Zn9PdRh2 in P4/mmm
functional: r²SCAN+D3(BJ)-ATM
D(E) averaged from about 0.4 eV below to about 0.4 eV above E_F: 0.369 states/eV per atom

TbMg in Pm-3m
functional: PBEsol
atomic volume: 26.7 Å^3/atom
experiment: volume 26.96 Å³/atom (diffraction)

CuPd2Fe, slab cut parallel to the (100) plane, about 8 Å thick ({110} on the underlying tetragonal axes), with Zn for the outermost Cu
functional: r2SCAN
magnetic moment: 0.97 μB/atom

SnInAu2Ba(100) in I-4m2, 9.3 Å film
functional: TM
remark: doubtful: it includes the strain energy of another functional's geometry
surface energy σ: 0.85 J/m²

AgIrLa2(11-20) in R-3m, 12.6 Å film
functional: PBEsol
D(E) averaged from about 0.2 eV below to about 0.2 eV above E_F: 0.564 states/eV per atom

Ba2BiTaO6 in R-3, neutral O vacancy, 40-atom cell, from the pure elements
functional: MACE-MPA-0 (machine-learned potential)
defect formation enthalpy ΔH_f: 4.50 eV

langasite Ba3Fe3Si2TaO14
functional: HSE06
remark: not the ground state
computed largest energy gap near the Fermi level: 3.832 eV
computed occupied-unoccupied gap: 3.832 eV
maximum spin magnetic moment on a single atom: 4.001 μ_B

Pd3HfTe7Se in P3m1
functional: SOGGA
D(E) averaged from about 0.4 eV below to about 0.4 eV above E_F: 0.451 states/eV per atom